DFT results

LuSc₃Mn₄Si₄ [Pm, #6] by PBE → largest single-site spin moment (m_max) 2.640 Bohr magnetons
ZrTa8AlC6 [P-6m2], +0.8% biaxial strain in the (0001) plane by PBEsol → strain perpendicular to the (0001) plane -0.538 %
InGa₃Al₂Sb₆ [Cm, #8] by PBE → average volume per atom 31.1 Å³ per atom
Nb2WCN2 [Ima2] by PBE → average volume per atom 10.8 Å³ per atom
Pt3PdGe2Si2 [Pm], +1.6% uniaxial strain along [001] by r2SCAN → longest center-to-vertex distance in the Ge coordination polyhedron 2.947 angstrom, ⟨ε⊥⟩ -0.538 %
CsSr₄ [R3̄m, #166] by rev-vdW-DF2 → lowest Γ-point phonon frequency excluding acoustic modes (imaginary reported as negative) 17.72 cm-1
Si₅C₃Ge₂ [Imm2, #44], uniaxial ε_[001] = +3%, ε⊥ = 0 by GFN1-xTB (tight binding) (remark: doubtful: it relaxed to a cell whose proportions differ from the given one's by over 8%) → density of electronic states g(E) within roughly 0.2 eV on either side of the Fermi level 0.061 states/eV per atom, strain energy per atom 8.135 meV/atom, σ (uniaxial, tension positive) 5.668 GPa
MgZn₂SeTe₂ [P3m1, #156] by r2SCAN → average volume per atom 28.1 Å³ per atom
LaYSc₂O₆ [P3̄m1, #164], +2.25% biaxial strain parallel to (0001), zero out-of-plane strain by LDA → mean nearest-neighbour distance 2.102 angstrom, smallest first-neighbour distance of oxygen 1.992 angstrom, longest center-to-vertex distance in the O coordination polyhedron 2.132 angstrom
SnSi₂ [P3m1, #156] by r2SCAN → a 4.097 angstrom, unit-cell edge length c 20.36 angstrom, mass density 3.923 g/cc, mean nearest-neighbour distance 2.452 angstrom
rutile SnO₂ by r2SCAN → average volume per atom 12.1 Å³ per atom [measured: volume 11.97 Å³/atom (diffraction)]
AgLiTa₂O₆ [Cmmm, #65] by RPBE → average electron effective mass 0.43 m0
PbCdSSe [P3m1, #156] by PET-OMat-S (machine-learned potential) → formation energy per atom -0.50 eV/atom
LaBiAl2O6 [P-3m1] by PBE (remark: doubtful: the cell is unstable against strain in DFT) → C11 131.5 GPa, C12 157.1 GPa, C13 135.0 GPa, C33 238.3 GPa, C44 103.0 GPa
In₂AlN₃ [I4̄m2, #119] by PET-OMat-S (machine-learned potential) → K0 139 GPa
Ta₂O₅ [Pmmn, #59] by HSE06@PBE → theoretical minimum direct band gap 4.571 eV [measured: Ta2O5 (Amm2): band gap 4.0 eV (powder, diffuse reflectance)]